Calculated properties

## Ba₃LaAg₄ (space group P4/mmm)
r2SCAN results
computed band gap: 0.00 eV

## BaGeS₃ (space group P2₁/c)
HSE06 results
computed band gap: 2.92 eV

## BaCa6V4O17 (space group R-3m)
HSE06 results
computed band gap: 4.08 eV

## CaIrCuGe₂ (space group I4̄m2)
r2SCAN results
computed band gap: 0.00 eV

## Rb₂KUF₆ (space group P2₁/c)
HSE06 results
computed band gap: 1.59 eV

## C3H6N10O (space group P21/c)
HSE06 results
computed band gap: 2.14 eV

## La₂Ni₁₆In (space group R3m)
r2SCAN results
computed band gap: 0.00 eV

## Cs₂RbMn₃Cl₉ (space group R3̄m)
HSE06 results
computed band gap: 5.38 eV

## La₂O₂ICl (space group P4mm)
HSE06 results
computed band gap: 4.86 eV

## LiTaO₃ (space group Pnma)
GW (G₀W₀@r2SCAN) results
computed band gap: 4.65 eV
measured: LiTaO3 (R3c): band gap = 4.53 eV (powder, diffuse reflectance)

## Pa₃IBr₇ (space group P3m1)
HSE06 results
computed band gap: 0.67 eV

## AgCuHgSnTe₄ (space group I4̄)
HSE06 results
computed band gap: 0.29 eV

## C₁₃H₁₈N₂O₂S (space group P1̄)
HSE06 results
computed band gap: 4.63 eV

## Ra₂ScOsO₆ (space group Fm3̄m)
HSE06 results
computed band gap: 1.77 eV

## SrGe(BO₃)₂ (space group R3̄)
GW (G₀W₀@r2SCAN) results
computed band gap: 7.77 eV

## Cs₂RbCrH₆ (space group Fm3̄m)
HSE06 results
computed band gap: 4.77 eV

## Y₂GeO₅ (space group C2/c)
GW (G₀W₀@r2SCAN) results
computed band gap: 6.60 eV

## HfCo (space group Immm)
r2SCAN results
computed band gap: 0.00 eV

## Fr₃Bi₂Cl₉ (space group P3̄m1)
HSE06 results
computed band gap: 3.87 eV

## SnH₅C₂PO₃ (space group Cc)
r2SCAN+rVV10 results
computed band gap: 4.33 eV

## Na₂LiSrBr₅ (space group Cmc2₁)
HSE06 results
computed band gap: 5.07 eV

## Ni₇Pt₄ (space group P1̄)
HSE06 results
computed band gap: 0.00 eV

## RbTmHgTe₃ (space group Cmcm)
HSE06 results
remark: 4f levels left out
computed band gap: 1.62 eV

## CsCuZrSeS₂ (space group Cmcm)
HSE06 results
computed band gap: 1.20 eV

## PtIn₆Ge₂O₉ (space group Fm3̄m)
r2SCAN results
computed band gap: 2.02 eV

## Bi₃GeS₆ (space group Cmc2₁)
HSE06 results
computed band gap: 0.00 eV

## La₈Sn₃Bi₃ (space group C2)
r2SCAN+rVV10 results
computed band gap: 0.00 eV

## Fe₂NiPd (space group I4/mmm)
HSE06 results
computed band gap: 0.00 eV

## CaAlTaO5 (space group P21/c)
HSE06 results
computed band gap: 5.58 eV

## CaPdGa₅ (space group P4/mmm)
r2SCAN results
computed band gap: 0.00 eV

## KCdClF₂ (space group P4/mmm)
HSE06 results
computed band gap: 4.63 eV

## SrMg14FeO16 (space group Pmmm)
HSE06 results
computed band gap: 3.03 eV